| formula | symmetry | case | theory | remark | result | measured |
|---|---|---|---|---|---|---|
| WSiC2 | P3m1 | under biaxial strain of -1% in the (0001) plane | PET-OMat-S (machine-learned potential) | - | volume 11.5 Å3/atom | - |
| WGeO4 | P213 | - | r2SCAN | - | volume 16.0 Å3/atom | - |
| Zr4CAs4 | I4/mmm | under biaxial strain of -3.6% in the (001) plane | PBEsol | - | energy relative to the unstrained structure 23.76 meV atom⁻¹; average in-plane stress (tensile positive) -4.329 GPa | - |
| YInGa4N6 | Cm | - | PBE0@PBE | - | calculated band gap 3.09 eV | - |
| HfTi3O8 | Immm | +2.25% equibiaxial strain in (001), other strain components zero | PBEsol | without LO-TO splitting | highest optical phonon frequency at Γ 761 cm⁻¹ | - |
| chalcopyrite AgGaSe2 | I-42d | -0.8% uniaxial strain along [100] | PBE0@PBE | - | calculated minimum direct energy gap 1.908 eV | unstrained AgGaSe2 (chalcopyrite, I-42d): band gap 1.8 eV (298 K) |
| Mg2CuGeO4 | Cm | +0.75% uniaxial strain along [001] | r2SCAN+rVV10 | - | calculated band gap 0.00 eV | - |
| Mg3CTe | Pm-3m | under biaxial strain of -1.2% in the (001) plane | PBEsol | - | volume 17.5 Å3/atom | - |
| Nb3V2CN4 | Amm2 | - | PBE | - | DOS near E_F (about ±0.2 eV) 0.424 states/eV per atom | - |
| Co3Sn2Te2 | R-3m | - | SevenNet-0 (machine-learned potential) | - | volume 18.7 Å3/atom | - |
| TaNbV2O10 | Pm | - | PBE | - | a 4.018 Å; cell length b 3.743 Å; c-axis length 12.47 Å; density 4.744 g/cc; mean nearest-neighbour distance 1.784 Å; angle β between the conventional lattice vectors a and c 90.01 ° | - |
| rock-salt hafnium nitride | Fm-3m | - | SCAN | - | bulk elastic modulus 292 GPa | bulk modulus 306 GPa (rock salt, from single-crystal elastic constants) |
| ScAl4BN6 | P3m1 | - | PBEsol | - | density 3.314 g/cc; mean nearest-neighbour distance 1.824 Å; a 3.094 Å; c-axis length 14.98 Å; ⟨d⟩ from the Sc site to its 4 NNs 2.006 Å | - |
| Ga3Al3As5Sb | P3m1 | +2% equibiaxial strain in (0001), other strain components zero | GFN1-xTB (tight binding) | - | softest optical mode frequency at q = 0 (negative if unstable) 27.82 cm⁻¹ | - |
| Nb3ZrO8 | I-42m | - | PBE | doubtful: it includes the strain energy of another functional's geometry | E_form -2.56 eV atom⁻¹ | - |
| NbSi5C5Sn | Pm | - | PBEsol | - | volume 13.6 Å3/atom | - |
| Ca2TiZrO6 | P4/mcc | - | rigid-ion Morse (force field) | without LO-TO splitting | highest optical phonon frequency at Γ 1020 cm⁻¹ | - |
| 1T-niobium diselenide | - | under biaxial strain of -1% in the (0001) plane | rev-vdW-DF2 | - | volume 21.7 Å3/atom | unstrained NbSe2 (P-6m2): volume 21.56 Å³/atom (diffraction) |
| CsRbTeI6 | F-43m | +4.5% uniaxial strain along [001] | PBE | - | volume 49.0 Å3/atom | - |
| cadmium sulfide | P-6m2 | - | PBEsol | doubtful | DOS near E_F (about ±0.4 eV) 0.222 states/eV per atom | - |
| RuSbBr6 | P-31m | - | PBE+D3(BJ) | - | density 4.733 g/cc; mean nearest-neighbour distance 2.555 Å; a 6.487 Å; c-axis length 6.761 Å; ⟨d⟩ from the Sb site to its 6 NNs 2.804 Å | - |
| BaCaMn2O6 | P4/mmm | +0.5% biaxial strain in the (001) plane | PBE | not the ground state; doubtful | DOS near E_F (about ±0.2 eV) 0.275 states/eV per atom; spin polarisation near the Fermi level 93.10 % | - |
| 2H-PbI2 | P-3m1 | +3% biaxial strain in the (0001) plane, other dimensions held | rev-vdW-DF2 | - | mean nearest-neighbour distance 3.279 Å; shortest I–X distance (X in the first shell) 3.279 Å; longest I–neighbour distance in the first coordination sphere 3.279 Å | - |
| LaScGa2O6 | P4/mmm | same cell size and shape as LaYGa2O6 | PBE | - | mean nearest-neighbour distance 2.083 Å; ⟨d⟩ from the Sc site to its 12 NNs 2.703 Å | - |
| Pb2HfTiO6 | P4mm | +1.5% biaxial strain in the (100) plane, other dimensions held | AM05 | - | reciprocal of the direction-averaged inverse hole effective mass 0.585 m_e | - |
| matlockite-type BaFCl | P4/nmm | at a pressure of 3 GPa | r2SCAN+D4 | - | calculated band gap 5.85 eV | - |
| palladium(II) bromide | - | sheet | PBEsol | - | workfunction 5.35 eV | - |
| GeBi2Te4 | R-3m | - | rev-vdW-DF2 | - | density 7.542 g/cc; mean nearest-neighbour distance 3.044 Å; a 4.348 Å; c-axis length 40.38 Å; ⟨d⟩ from the Te site to its 6 NNs 3.165 Å | density 7.512 g/cm³ (trigonal, calculated from X-ray cell), a = 4.318, c = 41.259 Å (trigonal, XRD) |
| CdMnCl4 | - | sheet | PW91 | - | net magnetization 0.83 μB per atom | - |
| Pt2Ni3Cu5 | C2/m | - | EAM (force field) | - | bulk elastic modulus 178 GPa | - |
| ZrTi3O8 | C222 | - | PET-OMat-S+D3(BJ) (machine-learned potential) | - | volume 12.2 Å3/atom | - |
| KLaTi2O6 | Amm2 | - | PBE | - | calculated minimum direct energy gap 2.492 eV | - |